Calculated properties

With GGA-PBEsol, we obtain for orthorhombic Na₂PtS₂ (space group #71) a calculated band gap of 0.62 eV. With r2SCAN+D3(BJ), we obtain for tetragonal Ir₂VZn (space group #123) (at 4 GPa) a N(E) within ~0.2 eV of E_F of 0.705 states/eV per atom and an avg. Fermi velocity v_F of 5.184 10⁵ m/s. Calculations on tetragonal B₂CuLaRu (space group #119) with r²SCAN yield a formation enthalpy of -0.31 eV atom⁻¹. Calculations on hexagonal AgLaPb (space group #186) with GGA-PBEsol (remark: without LO-TO splitting) yield a top zone-centre optical mode of 139 cm-1. Calculations on monoclinic Br₂O₂Sr₂Zn (space group #12) (+0.5% biaxial strain in the (100) plane) with GGA-PBEsol yield a mean atomic volume of 21.4 A^3/atom. Calculations on orthorhombic AlTa₂Zn (space group #38) with GGA-PBEsol yield a formation enthalpy of -0.12 eV atom⁻¹. With optB88-vdW, we obtain for orthorhombic CdI₄Li₂ (space group #65) a mean atomic volume of 31.2 A^3/atom. Calculations on SrO2 (space group C2/c) with r²SCAN yield a mean atomic volume of 15.1 A^3/atom. In experiments on SrO2 (I4/mmm), the volume is 13.76 Å³/atom (diffraction). With GGA-PBEsol, we obtain for monoclinic Ba₃O₆W (space group #12) a m_e* of 0.73 m₀. Calculations on Mg4SSe3 (space group Cm) with HSE yield a calculated E_g (direct) of 3.693 eV. Calculations on NbMo2CrO6 (space group R3) with GGA-PBEsol (remark: doubtful; without LO-TO splitting) yield a top zone-centre optical mode of 659 cm-1. Calculations on Al5P3Sb2 (space group I-4m2) with PET-OMat-S (machine-learned potential) yield an elastic stiffness coefficient c44 of 45.08 GPa, an isotropic Poisson ratio (VRH) of 0.268, a Vickers hardness predicted by an empirical model of 5.430 GPa, a polycrystalline longitudinal sound velocity of 5.933 km s⁻¹, a speed of sound (shear waves, polycrystal) of 3.338 km s⁻¹ and an elastic-constant Debye temperature T_D of 382.0 K. With r²SCAN, we obtain for VMnIn (space group I4mm) a mean atomic volume of 14.6 A^3/atom. With LC-ωPBE+SOC, we obtain for tetragonal AlHg₂LiSe₄ (space group #82) (+1% biaxial strain in the (110) plane) a calculated E_g (direct) of 6.077 eV. Calculations on orthorhombic O₂S (space group #40) with GGA-PBEsol yield a mean atomic volume of 14.7 A^3/atom. In the lab, O2S (Aea2) shows a volume of 18.45 Å³/atom (143 K, diffraction). Calculations on hexagonal CaOSZn (space group #186) (-0.75% uniaxial strain along [11-20]) with LDA yield an energy relative to the unstrained structure of 0.316 meV atom⁻¹ and a uniaxial tensile stress (negative in compression) of -0.829 GPa. Calculations on FrRbSe3S (space group Cm) with HSE12s yield a N(E) within ~0.4 eV of E_F of 0.295 states/eV per atom. Calculations on tetragonal CoZr₅ (space group #123) with PBEsol+DMFT yield a calculated band gap of 0.00 eV. Calculations on Zn5S2Se2Te (space group R3m) (-1.5% biaxial strain in the (10-10) plane) with r²SCAN yield a lattice parameter c of 48.27 angstrom, a volumetric mass density of 5.075 g/cm3, a nearest-neighbor distance averaged over all atoms of 2.386 angstrom, a shortest center-to-vertex distance in the Zn coordination polyhedron of 2.299 angstrom, a longest Zn–X distance (X = first-shell neighbor) of 2.609 angstrom and an out-of-plane strain ε_⊥ for the (101̄0) orientation of 1.209 %. With r²SCAN, we obtain for TiSiO4 (space group F-43m) (+3% biaxial strain in the (001) plane) an energy relative to the unstrained structure of 10.01 meV atom⁻¹ and an average of the two in-plane principal stresses (tension taken as positive) of 2.689 GPa. Calculations on tetragonal BaGa₂In₂ (space group #139) (+2.4% biaxial strain in the (110) plane) with GGA-PBEsol (remark: without LO-TO splitting) yield a top zone-centre optical mode of 195 cm-1. With HSE, we obtain for Cu2In (space group I4/mmm) (remark: doubtful: it includes the strain energy of another functional's geometry) a formation enthalpy of -0.04 eV atom⁻¹. Measurements on Cu2In (η, P63/mmc) find a formation enthalpy of -24 kJ/mol. Calculations on Cs2TaOCl5 (space group I4mm) with r2SCAN+D3(BJ) yield a m_h* (harmonic average over directions) of 1.831 m₀. Calculations on monoclinic K₂Li₂O₄Pt (space group #12) (+0.5% uniaxial strain along [001]) with r²SCAN (remark: without LO-TO splitting) yield a top zone-centre optical mode of 711 cm-1.